First-principles data

[HSE06@PBE] BiLi2LuS4 (C2/m), (010) face, t_film = 9.6 Å: electron affinity (EA) = 3.56 eV
[hybrid DFT (HSE06)] BrO2PbSb (I4mm), (100) face, t_film = 5.9 Å: electron affinity (EA) = 3.99 eV
[DFT-PBEsol] ordered Mg0.5Cd0.5S (P3m1), (11-20) face, t_film = 8.2 Å: electron affinity (EA) = 3.88 eV
[DFT-PBE] LaCl3, (0001) film, about 9 Å thick, with I for the outermost Cl: electron affinity (EA) = 3.88 eV
[PBE+D3] ClNa, (110) face, t_film = 4.0 Å: electron affinity (EA) = 2.06 eV; vs measured: ClNa (Fm-3m): electron affinity = 0.8 eV (published photoelectric threshold minus luminescence-excitation gap)
[DFT-PBEsol] ordered Hf0.5Ti0.5S2 (Cmmm), (010) face, t_film = 16.8 Å: electron affinity (EA) = 6.11 eV
[DFT-PBE] HgNa2O2 (I4/mmm), (100) face, t_film = 3.5 Å: electron affinity (EA) = 1.46 eV
[hybrid DFT (HSE06)] ordered In0.8Al0.2As0.4Sb0.6 (Cm), (010) face, t_film = 4.5 Å: electron affinity (EA) = 3.43 eV